Calculated properties

compound	space group	case	method	remark	result	experimental value
In2TiMoO6	P4/mmm	-	AM05	doubtful	density of electronic states g(E) within roughly 0.2 eV on either side of the Fermi level 0.461 states/eV per atom	-
Ge5Si7	P3m1	under uniaxial strain of +2% in the [1-100] direction	PBE	-	calculated Eg 0.00 eV	-
orthorhombic PtSi	Pnma	-	SCAN	-	density of electronic states g(E) within roughly 0.2 eV on either side of the Fermi level 0.221 states/eV per atom	-
Hf3ZrO8	P1	-	HSE06@PBE	-	calculated direct band gap 5.871 eV	-
SnVGe2	Pmm2	-	PBE	-	density of electronic states g(E) within roughly 0.2 eV on either side of the Fermi level 0.646 states/eV per atom	-
MgZn2O3	P63mc	under uniaxial strain of +2.4% in the [1-100] direction	HSE06@PBE	-	calculated Eg 3.13 eV	MgZn2O3 (alloy, P63mc): band gap = 3.99 eV (film, optical transmission)
Zn2NCl	P3m1	+3% (0001) biaxial strain, out-of-plane dimension fixed	PBE+D3(BJ)	-	wavenumber of the lowest-lying optical phonon at the Brillouin zone centre (negative if imaginary) 69.18 cm-1	-
ilmenite-type ZnSnO3	R-3	-	PBEsol	-	average electron effective mass 0.19 m_e	-
tungsten diphosphide (WP2)	C2/m	under uniaxial strain of +1.2% in the [001] direction	LDA	-	density of electronic states g(E) within roughly 0.2 eV on either side of the Fermi level 0.248 states/eV per atom; elastic strain energy 1.895 meV/atom; uniaxial stress (+ tensile, − compressive) 3.796 GPa	-
Hf3SnO8	Pmm2	under uniaxial strain of +2% in the [100] direction	PBE	-	V/N 11.5 Å³/atom	-
Nb5C6	P63/mcm	-	r2SCAN	-	volumetric mass density 6.741 g/cm³; average nearest-neighbor distance 2.212 Å; lattice parameter a 5.499 Å; lattice parameter c 10.10 Å; mean distance d_avg of the 5 nearest atoms from the C site 2.212 Å	-
TiCu	R-3m	-	PBE	-	formation energy from the elements 0.11 eV/atom	TiCu (P4/nmm): formation enthalpy = -22.25 kJ/mol (calorimetry)
SnSi4C5	R3m	-	PBEsol	-	harmonic mean of the directional hole effective masses 0.582 m_e	-
InAlN2	P-6m2	at 4 GPa	PET-MAD-S 1.6 (machine-learned potential)	-	V/N 12.3 Å³/atom	-
B2 RuGa	Pm-3m	-	LDA	-	density of electronic states g(E) within roughly 0.2 eV on either side of the Fermi level 0.880 states/eV per atom; average Fermi velocity 4.856 10⁵ m/s	-
PtSn4	Ccce	-	PBE	-	density of electronic states g(E) within roughly 0.4 eV on either side of the Fermi level 0.364 states/eV per atom	-